| compound | symmetry | functional | bulk modulus [GPa] | observed |
|---|---|---|---|---|
| Pb7La3 | Cmmm | PBEsol | 54 | - |
| Fe2NbZr3 | P4/mmm | r2SCAN | 148 | - |
| Al4Ga2AsSb5 | P3m1 | r2SCAN | 58 | - |
| HgRuBa2O6 | Fm-3m | MACE-MPA-0 (machine-learned potential) | 105 | - |
| 1T-Lu2CCl2 | P-3m1 | LDA | 48 | - |
| Ni4Zr2HfGe2Si2 | Immm | r2SCAN | 174 | - |
| Ru2La3Si3 | C2/m | PBEsol | 70 | - |
| Bi2CaSr2 | Cmc21 | SevenNet-0 (machine-learned potential) | 23 | - |
| alpha-WB | - | r2SCAN | 361 | bulk modulus = 381 GPa (powder, radial X-ray diffraction in a diamond anvil cell to 36 GPa) |
| Cu3Pt4Co | P3m1 | PET-OMat-S (machine-learned potential) | 193 | - |
| AgScSrTe3 | Cmcm | PBEsol | 44 | - |
| double perovskite Ba2LiO6I | - | BEEF-vdW | 76 | - |